BEEF-vdW gives a sheet of 1T-PdSe2 (space group P-3m1) (2 layers) a theoretical band gap of 0.00 eV. Measurements on PdSe2 (puckered pentagonal layered, Pbca) find a band gap of 0.59 eV (few layers, film, 15 layers, 300 K, optical absorption).
DFT (PBEsol) gives a neutral vacant oxygen site in orthorhombic MgLaNO (space group Pmc2₁) (vs. pure elements, 32 atoms/cell) a formation enthalpy of 5.80 eV.
r2SCAN meta-GGA predicts that Rb8Pt2As3P (space group Cm) has a formation energy per atom of -0.49 eV atom⁻¹.
DFT (PBEsol) gives the (100) tetragonal RbMgAgTe₂ surface (space group I-4m2) (slab thickness = 13.4 Å) a conduction band minimum below the vacuum level of 2.90 eV.